formula, symmetry, theory, calculated E_g [eV], observed
BaSO4, I-42m, r2SCAN meta-GGA, 6.26, -
ThZrIr2Sb2, Pmn21, r2SCAN+D4, 1.09, -
ZnInAlSe4, "I-4, no. 82", r2SCAN+rVV10, 2.08, -
RhPd8B, "P-31m, no. 162", r2SCAN meta-GGA, 0.00, -
Bi4Si3O12, I-43d, r2SCAN meta-GGA, 4.57, "optical gap = 4.35 eV (single crystal, transmission cut-off wavelength)"
Cs3Re3S4I4, Fm-3m, HSE06 hybrid DFT, 3.28, -
potarite (PdHg), P4/mmm, r2SCAN meta-GGA, 0.00, -
SrCa2Sb2, "Pnma, no. 62", r2SCAN meta-GGA, 1.09, -
CaAu12Pb3Bi2, "Imm2, no. 44", r2SCAN meta-GGA, 0.00, -
Ag2ZnI4, "I-4, no. 82", HSE06 hybrid DFT, 3.16, -
Ba2MnH7, "Imm2, no. 44", HSE06 hybrid DFT, 2.68, -
CaFeIrSi2, "I-4m2, no. 119", r2SCAN meta-GGA, 0.00, -